Computed values

PBE gives ordered Sn0.125Si0.875C (space group P3m1) (+0.8% biaxial strain in the (0001) plane) a calculated smallest direct gap of 2.571 eV. PET-OMat-S (machine-learned potential) gives AlFeLa2O6 (space group P4/mmm) an elastic constant C44 of 115.0 GPa. MACE-MPA-0 (machine-learned potential) predicts that 4H-Cu (space group P63/mmc) has a volume of 12.0 Å³ per atom. Experimentally, Cu (Fm-3m) has a volume of 11.81 Å³/atom (diffraction). SevenNet-0 (machine-learned potential) predicts that Cu2NiFe2 (space group Immm) has a bulk modulus of 156 GPa. r²SCAN gives KCrS2 (space group R-3m) (spins alternating (10-11) planes) a largest spin moment on one atom of 2.986 μB and an energy relative to the ferromagnetic start of 43.55 meV per Cr atom. Measurements on KCrS2 (R-3m) find an ordered moment of 3.04 μB (powder, for Cr, neutron diffraction). vdW-DF-C09 gives PdCoRu2Si8 (space group R3m) a density of states within about 0.4 eV of the Fermi level of 0.373 states/eV per atom. PBE0@PBE predicts that Li2NbTaO6 (space group R3) has a calculated band gap of 6.70 eV. PET-MAD-S 1.6 (machine-learned potential) gives thortveitite-type indium pyrosilicate (+2% biaxial strain in the (001) plane) a volume of 12.2 Å³ per atom. Experiment gives unstrained In2Si2O7 (C2/m) a volume of 11.89 Å³/atom (300 K, diffraction). PBE predicts that MnTe2 (space group Pa-3) (+3% biaxial strain in the (110) plane, other dimensions held) (remark: doubtful) has an energy relative to the unstrained cell of 13.35 meV/atom. GLLB-SC gives SnPbO2 (space group P4mm) an electron effective mass of 0.30 electron masses. PBEsol gives La2TaNbO8 (space group C2) (remark: doubtful) a hole mass (harmonic mean over directions) of 2.111 m_e. LDA predicts that Sc3In2AlN6 (space group C2/m) (-1.5% biaxial strain in the (001) plane) has a calculated band gap of 1.38 eV. PBE predicts that NaAuCl2 (space group Amm2) has a density of states within about 0.2 eV of the Fermi level of 0.084 states/eV per atom. vdW-DF2 predicts that half-Heusler BiNiY (space group F-43m) has a formation energy of -0.61 eV per atom. SCAN predicts that a 2D sheet of ordered GaSe0.75S0.25 (+0.5% biaxial strain in its plane) has an electron affinity of 3.69 eV. HSE03 predicts that titania (space group P3221) has a calculated band gap of 4.62 eV. Experimentally, TiO2 (tetragonal) has a band gap of 3.05 eV. r²SCAN predicts that terbium monoarsenide (space group Fm-3m) (+0.5% uniaxial strain along [110]) has a volume of 25.0 Å³ per atom. As measured, unstrained TbAs (Fm-3m) has a volume of 24.69 Å³/atom (diffraction). PBEsol predicts that cubic Laves phase Mg2Th has a Poisson's ratio (Hill average) of 0.334, a longitudinal speed of sound in a polycrystal of 3.586 km/s, a transverse speed of sound in a polycrystal of 1.790 km/s and an elastic Debye temperature of 203.9 K. LAK gives Li2Bi2Se3S (space group Imm2) (remark: doubtful: it includes the strain energy of another functional's geometry) a formation energy of -0.69 eV per atom. PBEsol gives Hf2AlLiO6 (space group Pmm2) a volume of 12.5 Å³ per atom. Stillinger-Weber (force field) gives ordered Cd0.5Hg0.5Te (space group P3m1) a volume of 33.8 Å³ per atom. r²SCAN gives V2HfCaO8 (space group I-4m2) a magnetic moment of 0.00 μB per atom. GFN1-xTB (tight binding) gives tungsten disulphide (space group P63/mmc) (+4.5% shear strain between [11-20] and [0001]) a hole mass (harmonic mean over directions) of 0.635 m_e, an energy relative to the unstrained cell of 1.228 meV/atom and a shear stress of 0.465 GPa. In the lab, WS2 (single-layer 2H, P63/mmc) shows a hole mass of 0.45 m_e (monolayer, doped, 85 K, ARPES). PET-OMat-S (machine-learned potential) predicts that VHfSe4 (space group P4/mmm) has a volume of 21.9 Å³ per atom.